First-principles data

compound	space group	case	functional	remark	result	experimental value
Mo2S2SeTe	P3m1	-0.5% biaxial strain in the (0001) plane	PBE+rVV10L	-	hole mass (harmonic mean over directions) 1.218 m_e; energy relative to the unstrained cell 0.752 meV/atom; mean in-plane stress, positive in tension -1.109 GPa	-
VOCl	-	two-dimensional (2D) nanosheet, strained -1% along both in-plane axes	r2SCAN+rVV10	-	ionization potential 5.72 eV	-
rhombohedral In₃GaO₆	R3	-	r2SCAN+D3(BJ)	-	volume 11.8 Å³ per atom	-
monoclinic Au₃Ag₂Sn	C2/m	-	DFT (r2SCAN)	-	volume 18.5 Å³ per atom	-
trigonal In₂Ga₃AlAs₆	P3m1	+0.5% equibiaxial strain in (0001)	DFT (PBEsol)	-	lattice constant a 4.127 Å; lattice constant c 20.13 Å; density 5.121 g/cm³; mean distance to the nearest neighbour 2.483 Å; shortest distance from As to its first shell of neighbours 2.446 Å; longest distance from As to its first shell of neighbours 2.629 Å	-
monoclinic Ta₅VC₂N₄	Cm	-	PET-OMat-S (machine-learned potential)	-	shear modulus (Hill average) 167.6 GPa; Young's modulus (Hill average) 422.1 GPa; Poisson's ratio (Hill average) 0.260; longitudinal speed of sound in a polycrystal 6.420 km/s; transverse speed of sound in a polycrystal 3.659 km/s; elastic Debye temperature 537.1 K	-
HfVSe4	-	sheet, +1% uniaxial strain along a shortest lattice vector	DFT (PBE)	-	net magnetic moment 0.19 μB per atom	-
Ag2TaNbO6	Cm	-	DFT (PBE)	-	mean distance from the Ag site to its 3 nearest neighbours 2.714 Å	-
orthorhombic Pb₂BiTaO₆	Pmm2	-	HSE06@PBE	-	theoretical smallest direct gap 2.622 eV	-
hexagonal Nb₃CrSe₆	P6₃22	-	PET-OMat-S (machine-learned potential)	-	volume 20.4 Å³ per atom	-
tetragonal MoWO₆	P4mm	ε = -3.6% along [110], all other strain components zero	DFT (PBEsol)	doubtful: the cells may differ in a second way, such as a distortion that only some of them made, so their differences needn't come from the stated change	theoretical band gap 0.35 eV	-
Ta2WMoS8	Pmm2	-	PBE+D3(BJ)	-	volume 18.1 Å³ per atom	-
Hf₄Se₃S₅	-	two-dimensional (2D) nanosheet, strained -1.2% along both in-plane axes	DFT (PBEsol)	-	ionization potential 5.73 eV	-
trigonal WVSSe₃	P3m1	-	PBE+D3(BJ)	-	formation energy -0.72 eV per atom	-
tetragonal PbTiO3	P4mm	-	AM05	doubtful: it relaxed to a cell whose proportions differ from the given one's by over 8%	volume 13.2 Å³ per atom	volume = 12.68 Å³/atom (298 K, diffraction)
rhombohedral KBrF₆	R3̄	-	SevenNet-l3i5 (machine-learned potential)	-	formation energy -1.59 eV per atom	-
AgCrSe2	R3m	+1% biaxial strain in the (0001) plane, other dimensions held	DFT (PBE)	-	largest spin moment on one atom 2.861 μB; energy relative to the unstrained cell 1.707 meV/atom; mean in-plane stress, positive in tension 1.246 GPa	unstrained AgCrSe2 (layered R3m, ordered Ag): ordered moment = 2.58 μB (for Cr, 1.5 K, neutron powder diffraction)
VSSe	-	sheet	hybrid DFT (HSE06)	doubtful	electron affinity 5.70 eV	-
half-Heusler LuNiBi	-	-	SevenNet-l3i5 (machine-learned potential)	without LO-TO splitting	highest zone-center phonon frequency 165 cm⁻¹	-
MnP-type NiGe	-	-2% equibiaxial strain in (010)	DFT (PBE)	-	density of states within about 0.2 eV of the Fermi level 0.302 states/eV per atom; mean in-plane stress, positive in tension -2.909 GPa	-
InAl7P5As3	Cm	-	PET-OMAD-S (machine-learned potential)	-	bulk modulus 74 GPa	-
hexagonal VReSe₄	P6̄m2	at 4.5 gigapascals	rev-vdW-DF2	-	lattice constant a 3.243 Å; lattice constant c 11.96 Å; density 8.425 g/cm³; mean distance to the nearest neighbour 2.488 Å; shortest distance from V to its first shell of neighbours 2.452 Å; longest distance from V to its first shell of neighbours 2.452 Å	-
MnI₂	-	two-dimensional (2D) nanosheet, in the unit cell of MgI₂	DFT (PBE)	-	lowest optical phonon at the zone centre (negative if imaginary) 58.60 cm⁻¹	-
Ge8SSe7	Cm	-2.25% uniaxial strain along [010]	HSE06@PBE	-	theoretical band gap 1.31 eV	-